When Ni$_{2}$GeSi (No. 11) (+2% (001) biaxial strain) is calculated with DFT (PBEsol), the cell volume per atom is 13 Å³/atom.
We ran DFT (r2SCAN) on Al$_{4}$Ta$_{3}$C$_{6}$ (No. 166) and found that its cell volume per atom is 11 Å³/atom.
When Cd$_{2}$Hg$_{3}$S$_{3}$Se$_{2}$ (No. 160) is calculated with DFT (r2SCAN), the cell volume per atom is 27 Å³/atom.
We ran MS2 on Ta$_{3}$NbC$_{4}$ (No. 65) and found that its cell volume per atom is 11 Å³/atom.
When Mo$_{3}$Ru$_{3}$P$_{2}$ (No. 6) is calculated with DFT-LDA, the cell volume per atom is 14 Å³/atom.
When NbSnSe2Te2 (P-6m2) (at 3 GPa) is calculated with PBE+D3(BJ), the cell volume per atom is 24 Å³/atom.
When Li2TeO3 (Cc) is calculated with MACE-MPA-0 (machine-learned potential), the cell volume per atom is 13 Å³/atom. Measurements on Li2TeO3 (C2/m) find a volume of 27.53 Å³/atom (diffraction).
When lanthanum niobate (LaNbO$_{4}$) (No. 115) is calculated with MACE-MPA-0 (machine-learned potential), the cell volume per atom is 13 Å³/atom. Experiment gives LaNbO4 (C2/c) a volume of 13.85 Å³/atom (diffraction).